Simulation summary

With GGA-PBE, we obtain for brookite titanium dioxide (uniaxial [010] strain of -0.5%) a volume of 11.0 Å3/atom. Measurements on unstrained TiO2 (Pbca) find a volume of 10.72 Å³/atom (diffraction).
With RPBE, we obtain for MgO6Sr2Te (No. 225) (in the unit cell of MgBa2TeO6) (remark: doubtful) a hole eff. mass (directional harmonic avg.) of 1.228 m_e.
With GW (G₀W₀@PBE), we obtain for BIn3N4 (No. 156) a computed band gap E_g of 0.70 eV.
With r2SCAN+D3(BJ), we obtain for CdS (cadmium sulfide) (No. 187) a total energy per atom referenced to the zinc-blende (B3) structure of 272.8 meV/atom.